DFT results

Within DFT-LDA, S_{I} in Ba2CsPI2 in P-6m2, no. 187 (1/8 substitution) is found to have a computed widest DOS gap near the Fermi level E_F of 1.259 eV and a computed occupied-unoccupied gap of 0.000 eV.

Within r2SCAN meta-GGA, Y_{Zr} in HZO in P2_1, no. 4 (1/4 substitution) is found to have a computed widest DOS gap near the Fermi level E_F of 4.437 eV and a computed occupied-unoccupied gap of 0.000 eV.

magnesium sulfide in P6_3mc, no. 186 was studied in HSE06 hybrid DFT, where its computed widest DOS gap near the Fermi level E_F equals 4.563 eV and its computed occupied-unoccupied gap equals 4.563 eV.

Within HSE06@PBE, Zn2SSe in P3m1, no. 156 is found to have a computed widest DOS gap near the Fermi level E_F of 2.635 eV and a computed occupied-unoccupied gap of 2.635 eV.

When undoped ZnSe0.5Te0.5 (alloy, F-43m) is measured, the band gap is 2.12 eV. Within WC, Cd_{Zn} (next to 3 Se and 1 Te) in Zn2SeTe in P3m1, no. 156 (1/18 substitution) is found to have a computed widest DOS gap near the Fermi level E_F of 0.475 eV and a computed occupied-unoccupied gap of 0.475 eV.

B_{Si} in Ge5Si in I-4m2, no. 119 (1/5 substitution) was studied in revPBE, where its computed widest DOS gap near the Fermi level E_F equals 0.342 eV and its computed occupied-unoccupied gap equals 0.000 eV.

When Al2GaN3 (alloy, P63mc) is measured, the band gap is 4.87 eV (film, optical transmittance and reflectance). Within HSE06 hybrid DFT, V_{N}⁰ (next to 4 Al) in Al2GaN3 in P3m1, no. 156 (24-atom simulation cell) (remark: doubtful) is found to have a computed widest DOS gap near the Fermi level E_F of 2.425 eV, a total spin magnetic moment of the cell of 0.500 Bohr magnetons and a largest on-site spin moment of 0.037 Bohr magnetons.

TaLaBa2O6 in R-3, no. 148 was studied in HSE03, where its computed widest DOS gap near the Fermi level E_F equals 4.932 eV and its computed occupied-unoccupied gap equals 4.932 eV.